Simulation summary

PBE gives SnTiCaSrO₆ (I-4) a calculated band gap of 2.92 eV.
Experimentally, BaCuTeF (P4/nmm) has a band gap of 2.3 eV. WC gives BaCuTeF (P4/nmm) a calculated band gap of 1.08 eV.